Simulation summary

Within DFT (PBEsol), an atomically thin sheet of PtZrSSe3 (-0.75% in-plane biaxial strain) is found to have an energy relative to the unstrained cell of 1.227 meV/atom and a mean in-plane stress, positive in tension of -0.674 N/m.
Within DFT-LDA, WMoS4 [Pm] (remark: doubtful: it includes the strain energy of another functional's geometry) is found to have a formation energy of -1.06 eV per atom.
In experiments on TiSi (Pnma), a = 6.55, b = 3.64, c = 4.99 Å (published cell of synthetic TiSi, on the paper's own axes) and the density is 4.34 g/cm³ (orthorhombic, printed as specific gravity). Within DFT (PBE), FeB-type TiSi is found to have a lattice constant a of 6.536 Å, a lattice constant b of 3.646 Å, a lattice constant c of 5.007 Å, a density of 4.228 g/cm³, a mean distance to the nearest neighbour of 2.487 Å and a shortest distance from Si to its first shell of neighbours of 2.406 Å.
Within DFT (PBEsol), ScInN2 [R-3m] (ε_biax = -1.2% in the (0001) plane) is found to have a lowest optical phonon at the zone centre (negative if imaginary) of 137.0 cm⁻¹.